Computed values

Within rVV10, InAlTe2 [Cm] is found to have an electron effective mass m* of 0.28 m0.

InGaP2 [P3m1] was studied in PBEsol (remark: without LO-TO splitting), where its highest optical phonon frequency at Γ equals 352 cm⁻¹. Experimentally, InGaP2 (alloy, F-43m) has a highest zone-centre phonon of 372 cm⁻¹ (infrared transmission).

ScCo2Zr [Fm-3m, no. 225] was studied in PBEsol, where its magnetic moment per atom equals 0.26 μB per atom.

Within rev-vdW-DF2, BaAl2Se2Te2 [Cccm, no. 66] is found to have an electron effective mass m* of 0.43 m0.